First-principles data

According to PBEsol+U, Hf2AlO in P6_3/mmc has a volume per atom of 15 Å^3/atom.
At the HISS level, LiCuAg3Zn4 in Imm2 (+1.5% (010) biaxial strain) shows a volume per atom of 15 Å^3/atom.
According to MACE-MPA-0+D3(BJ) (machine-learned potential), CuC2N3 in Cmcm (+2% uniaxial strain along [001]) (remark: doubtful: it relaxed to a cell whose proportions differ from the given one's by over 8%) has a volume per atom of 13 Å^3/atom.
According to r2SCAN+D3(BJ), C8H5IN4 in P-1 (at 3 GPa) has a volume per atom of 10 Å^3/atom.
In experiments on GeS (Pnma), the volume is 20.48 Å³/atom (diffraction). According to r2SCAN+D3(BJ), GeS in Pmma has a volume per atom of 26 Å^3/atom.
According to GGA-PBEsol, MgAl2Te4 in I422 (at 4 GPa) has a volume per atom of 26 Å^3/atom.
At the GGA-PBEsol level, Co2NiAg3 in P3m1 (-1% (0001) biaxial strain) shows a volume per atom of 14 Å^3/atom.
At the SOGGA level, La6Co2Mn in P-31m shows a volume per atom of 28 Å^3/atom.
At the r²SCAN level, ordered Sc0.4In0.4Al0.2N in R3m (R3m-ordered, unlike-pair fraction 25%) shows a volume per atom of 11 Å^3/atom.
Experiment gives Co2Si (Pnma) a volume of 10.89 Å³/atom (diffraction). According to GGA-PBEsol, Co2Si in P6_3/mmc has a volume per atom of 10 Å^3/atom.
At the MACE-MPA-0 (machine-learned potential) level, Al5RhPt2 in P3m1 shows a volume per atom of 15 Å^3/atom.
Experiment gives CdS (F-43m) a volume of 24.81 Å³/atom (diffraction). According to GAM, CdS in P4_2/mnm has a volume per atom of 28 Å^3/atom.
According to GGA-PBEsol, Nb2TiSiC4 in P3m1 has a volume per atom of 13 Å^3/atom.
At the HSE06+D3 level, 1T-HfS2 in P-3m1 (uniaxial strain ∥ [0001]: -2%) shows a volume per atom of 22 Å^3/atom.
According to r²SCAN, Sn3Ge12Pb in P3m1 (+0.5% uniaxial strain along [11-20]) has a volume per atom of 26 Å^3/atom.
At the MACE-MPA-0 (machine-learned potential) level, LaPt2Zn2 in I4/mmm shows a volume per atom of 20 Å^3/atom.
According to MACE-MPA-0 (machine-learned potential), ordered Mg0.25Cd0.75S0.75Se0.25 in Pmm2 has a volume per atom of 21 Å^3/atom.
Experiment gives Mn (I-43m) at ambient pressure a volume of 12.21 Å³/atom (298 K, diffraction). At the PET-OMAD-S (machine-learned potential) level, Mn in P63/mmc (at 5 GPa) shows a volume per atom of 10 Å^3/atom.
According to r²SCAN, ZrNbMo2Cr4C4 in I4mm (at 2.5 GPa) has a volume per atom of 11 Å^3/atom.
Measurements on PtF4 (Fdd2) find a volume of 12.71 Å³/atom (293 K, diffraction). According to BLYP, PtF4 in I4_1md has a volume per atom of 14 Å^3/atom.
According to SevenNet-0 (machine-learned potential), InAl2As3 in Imm2 has a volume per atom of 25 Å^3/atom.
At the r2SCAN+D3(BJ) level, TiSe5 in Cmcm (-1.2% biaxial strain in the (010) plane) shows a volume per atom of 24 Å^3/atom.
According to PET-OMAD-S (machine-learned potential), ordered Sc0.75Al0.25N in P2/m (-0.75% (100) biaxial strain) has a volume per atom of 10 Å^3/atom.
In the lab, C4H8Cl2N8Zn (P21/c) at ambient pressure shows a volume of 12.12 Å³/atom (293 K, diffraction). At the r2SCAN+rVV10 level, C4H8Cl2N8Zn in P2_1/c (at 1.5 GPa) shows a volume per atom of 10 Å^3/atom.